Simulation summary

CdSnF6 [#148]
functional: PET-OMAD-S (machine-learned potential)
remark: without LO-TO splitting
highest-frequency Γ mode without LO–TO splitting: 585 cm⁻¹

c-boron nitride, -1% equibiaxial strain in (110)
functional: DFT (PBEsol)
remark: without LO-TO splitting
highest-frequency Γ mode without LO–TO splitting: 1085 cm⁻¹
experiment: unstrained BN (zinc blende (cubic), F-43m): highest zone-centre phonon 1056 cm⁻¹ (Raman scattering)

MgCdSe2 [#156]
functional: PET-OMAD-S (machine-learned potential)
remark: without LO-TO splitting
highest-frequency Γ mode without LO–TO splitting: 290 cm⁻¹

CaAl2Si2-type BaCd2As2 [#164]
functional: DFT (PBEsol)
remark: without LO-TO splitting
highest-frequency Γ mode without LO–TO splitting: 166 cm⁻¹

MoSi2-type Ti2Pd, -1.5% equibiaxial strain in (001)
functional: DFT (PBEsol)
remark: without LO-TO splitting
highest-frequency Γ mode without LO–TO splitting: 316 cm⁻¹

half-Heusler ZrNiSn [F-43m]
functional: DFT (PBE)
remark: without LO-TO splitting
highest-frequency Γ mode without LO–TO splitting: 224 cm⁻¹

Li2CuPb [#216]
functional: DFT-LDA
remark: without LO-TO splitting
highest-frequency Γ mode without LO–TO splitting: 390 cm⁻¹

B2NP [#26]
functional: DFT (PBEsol)
remark: without LO-TO splitting
highest-frequency Γ mode without LO–TO splitting: 956 cm⁻¹

hexagonal lanthanum tribromide
functional: DFT (PBEsol)
remark: without LO-TO splitting
highest-frequency Γ mode without LO–TO splitting: 156 cm⁻¹

ScYAl2N4 [#160]
functional: PET-MAD-S 1.6 (machine-learned potential)
remark: without LO-TO splitting
highest-frequency Γ mode without LO–TO splitting: 734 cm⁻¹

CdZnSSe [#156]
functional: DFT (PBEsol)
remark: without LO-TO splitting
highest-frequency Γ mode without LO–TO splitting: 278 cm⁻¹

TiTaRhAl [#99]
functional: PET-MAD-S 1.6 (machine-learned potential)
remark: without LO-TO splitting
highest-frequency Γ mode without LO–TO splitting: 324 cm⁻¹

TiMo [Pm-3m]
functional: DFT (PBEsol)
remark: without LO-TO splitting
highest-frequency Γ mode without LO–TO splitting: 249 cm⁻¹

B2 MgY [#221], +0.8% strain applied along the [110] axis
functional: r2SCAN meta-GGA
remark: without LO-TO splitting
highest-frequency Γ mode without LO–TO splitting: 230 cm⁻¹

Ta2WN3 [#174]
functional: MACE-MPA-0 (machine-learned potential)
remark: without LO-TO splitting
highest-frequency Γ mode without LO–TO splitting: 455 cm⁻¹

Ge5Si [#156], +1.5% equibiaxial strain in (11-20)
functional: DFT (PBEsol)
remark: without LO-TO splitting
highest-frequency Γ mode without LO–TO splitting: 380 cm⁻¹

Ta2NbN3 [R32], +1.2% biaxial strain in the (0001) plane
functional: DFT (PBEsol)
remark: without LO-TO splitting
highest-frequency Γ mode without LO–TO splitting: 563 cm⁻¹

alpha-elemental tin [#227], +3% equibiaxial strain in (001)
functional: MACE-MPA-0 (machine-learned potential)
remark: without LO-TO splitting
highest-frequency Γ mode without LO–TO splitting: 158 cm⁻¹
experiment: Sn (alpha-Sn, diamond structure, Fd-3m): highest zone-centre phonon 197 cm⁻¹ (film, Raman spectroscopy)

α-MoB2 [P6/mmm], at 4 GPa
functional: PET-MAD-S 1.6 (machine-learned potential)
remark: without LO-TO splitting
highest-frequency Γ mode without LO–TO splitting: 863 cm⁻¹

cubic zinc monosulfide, +3% equibiaxial strain in (001)
functional: DFT (PBEsol)
remark: without LO-TO splitting
highest-frequency Γ mode without LO–TO splitting: 271 cm⁻¹
experiment: unstrained ZnS (F-43m): highest zone-centre phonon 277.5 cm⁻¹ (16 K, Raman scattering)

AlB2-type YB2 [P6/mmm], at 12 GPa
functional: PET-OMAD-S (machine-learned potential)
remark: without LO-TO splitting
highest-frequency Γ mode without LO–TO splitting: 688 cm⁻¹

GaAl2As2Sb [#119]
functional: PET-OMat-S (machine-learned potential)
remark: without LO-TO splitting
highest-frequency Γ mode without LO–TO splitting: 353 cm⁻¹

L12 AuCu3 [Pm-3m], at 8 GPa
functional: PET-OMAD-S (machine-learned potential)
remark: without LO-TO splitting
highest-frequency Γ mode without LO–TO splitting: 246 cm⁻¹

sinoite (disilicon dinitride oxide)
functional: PET-OMAD-S (machine-learned potential)
remark: without LO-TO splitting
highest-frequency Γ mode without LO–TO splitting: 1056 cm⁻¹

InB3N4 [#215]
functional: r2SCAN meta-GGA
remark: without LO-TO splitting
highest-frequency Γ mode without LO–TO splitting: 1016 cm⁻¹

zinc-blende ZnO, -1.2% equibiaxial strain in (001)
functional: PBE+D3
remark: without LO-TO splitting
highest-frequency Γ mode without LO–TO splitting: 424 cm⁻¹
experiment: unstrained ZnO (P63mc): highest zone-centre phonon 551.7 cm⁻¹ (single crystal, 10 K, inelastic neutron scattering)

AuAg2In [P-3m1]
functional: r2SCAN meta-GGA
remark: without LO-TO splitting
highest-frequency Γ mode without LO–TO splitting: 159 cm⁻¹

zinc-blende beryllium monosulfide, -1.5% strain applied along the [111] axis
functional: PET-OMAD-S (machine-learned potential)
remark: without LO-TO splitting
highest-frequency Γ mode without LO–TO splitting: 590 cm⁻¹

α-calcium difluoride, +2% equibiaxial strain in (111)
functional: DFT (PBEsol)
remark: without LO-TO splitting
highest-frequency Γ mode without LO–TO splitting: 315 cm⁻¹
experiment: unstrained CaF2 (fluorite, Fm-3m): highest zone-centre phonon 320 cm⁻¹ (Raman spectroscopy)

PdIn [#221]
functional: DFT (PBE)
remark: without LO-TO splitting
highest-frequency Γ mode without LO–TO splitting: 132 cm⁻¹

MgZnSe2 [#156], +2% equibiaxial strain in (0001)
functional: DFT (PBEsol)
remark: without LO-TO splitting
highest-frequency Γ mode without LO–TO splitting: 284 cm⁻¹

NbMo2 [#164]
functional: r2SCAN meta-GGA
remark: without LO-TO splitting
highest-frequency Γ mode without LO–TO splitting: 236 cm⁻¹